Simulation summary

DFT (PBEsol) predicts that rhombohedral Sc₂AlGaN₄ (R3m, rhombohedral) has a me* of 0.37 m_0.
HSE06 hybrid DFT gives trigonal BaInAlGe₂ (P3m1, trigonal) an E_f of -0.39 eV atom⁻¹.
HSE06 hybrid DFT gives tetragonal Y₄AgZn (P4/mmm, tetragonal) a minimum optical phonon frequency ω_min at the Γ point (imaginary modes negative) of 54.56 1/cm.
HSE06 hybrid DFT gives HgZn5S6 (P3m1) a theoretical band gap Eg of 1.98 eV.
When ZrSiO4 (zircon, tetragonal, I41/amd) is measured, the highest zone-centre phonon is 1008 cm⁻¹ (Raman spectroscopy). GAM predicts that ZrSiO4 (P63mc) (remark: without LO-TO splitting) has a highest-frequency Γ mode without LO–TO splitting of 1083 1/cm.
DFT (PBEsol) predicts that orthorhombic ZnBe₄S₂Se₃ (Imm2, orthorhombic) (remark: doubtful) has a mh* (harmonic average over directions) of 0.462 m_0.
DD-RSH-CAM predicts that AuCd2AlS4 (I-42m) has a theoretical band gap Eg of 2.27 eV.
OFR2 predicts that cubic TiNb₂V (F4̄3m, cubic) has an average DOS within approximately ±0.2 eV of the Fermi level of 1.913 states/eV per atom and a mean Fermi velocity ⟨vF⟩ of 3.470 10⁵ m/s.
r2SCAN meta-GGA predicts that tetragonal Fr₂WOCl₅ (I4mm, tetragonal) (at a pressure of 2 GPa) has an average DOS within approximately ±0.2 eV of the Fermi level of 0.449 states/eV per atom.
WC gives tetragonal Ag₂ZnPbTe₄ (I4̄2m, tetragonal) (at a pressure of 2 GPa) an average DOS within approximately ±0.2 eV of the Fermi level of 0.329 states/eV per atom.
r2SCAN+D3(BJ)-ATM predicts that orthorhombic InGaAl₃P₅ (Imm2, orthorhombic) has an E_f of -0.60 eV atom⁻¹.
DFT (PBEsol) gives tetragonal HfNbMo₂ (P4/mmm, tetragonal) an intrinsic resistivity at 300 K of 12.0 μΩ-cm.